At the DFT (PBEsol) level, YAuO2 (P63/mmc) (on the lattice of YAgO2) shows a mean nearest-neighbour distance of 2.086 angstrom and a ⟨d_NN⟩ (Au site, 2-fold coordination) of 2.027 angstrom. As measured, unstrained BaS (NaCl type, Fm-3m) has a smallest direct gap of 3.94 eV (single crystal, 2 K, direct gap at X point). According to HSE06 hybrid DFT, rock-salt BaS (Fm-3m) (+1% biaxial strain in the (001) plane, other dimensions held) has a computed E_g (direct) of 3.252 eV. According to DFT (PBE), AlZrCN (R3m) has a DOS within ~0.2 eV of E_F of 0.045 states/eV per atom. At the DFT (PBEsol) level, TiMoN (R3m) shows an atomic volume of 11.9 Å³ per atom. At the HSE06@PBE level, AlBNP (P3m1) (+1% uniaxial strain parallel to [11-20]) shows a computed E_g (direct) of 2.097 eV. At the PET-OMAD-S (machine-learned potential) level, CaF2-type PtAl2 ((110) plane strained biaxially by +3%) shows a wavenumber of the lowest-lying optical phonon at the Brillouin zone centre (negative if imaginary) of 214.9 cm^-1. As measured, CdTe (F-43m) has a band gap of 1.56 eV (0 K). At the DFT-LDA level, zinc-blende CdTe shows a computed E_g (direct) of 0.646 eV. Experiment gives Ag3Mg (Pm-3m) a volume of 17.34 Å³/atom (diffraction). According to DFT (PBEsol), L12 Ag3Mg has an atomic volume of 17.0 Å³ per atom. According to DFT (PBE), AuAg2Sn (P-6m2) has a DOS within ~0.2 eV of E_F of 0.293 states/eV per atom and an average v_F of 11.47 10⁵ m/s. Measurements on Na (P63/mmc) find a volume of 37.81 Å³/atom (5 K, diffraction). At the DFT-LDA level, Na (P63/mmc) shows an atomic volume of 33.4 Å³ per atom. According to DFT (PBEsol), CuAu-ordered In0.5Ga0.5Sb (P-4m2) has a Hill-averaged shear modulus G_H of 24.43 GPa, a modulus of elasticity (Hill average) of 62.40 GPa, a c11 of 82.50 GPa, a c12 of 21.40 GPa, a c13 of 35.48 GPa and a c33 of 70.05 GPa. At the PBEsol on HSE06 bands+SOC level, BaS3 (P-421m) shows a μ_n (directional avg., T = 300 K) of 27.55 cm2/V·s, a μ_e,ab (300 K) of 34.38 cm2/V·s, a c-axis electron mobility at 300 K of 13.87 cm2/V·s, an average in-plane electron mobility at 300 K (strain plane) of 24.13 cm2/V·s and a 300 K electron mobility, perpendicular to the plane of strain of 34.38 cm2/V·s. According to DFT (PBEsol), L12 Pt3Zn (Pm-3m) has an electron-phonon mass enhancement parameter λ of 0.499 and an electron mean free path λ (300 K) of 6.064 nm. At the DFT (PBE) level, K3AgCl4 (Pm-3m) shows an E_form of -1.56 eV per atom. According to DFT (PBEsol), Ni3SnIn2 (P-6m2) (remark: without LO-TO splitting) has a highest optical phonon frequency at Γ of 253 cm^-1. At the RPBE+SOC level, WC-type NbN (P-6m2) shows a DOS within ~0.2 eV of E_F of 0.110 states/eV per atom.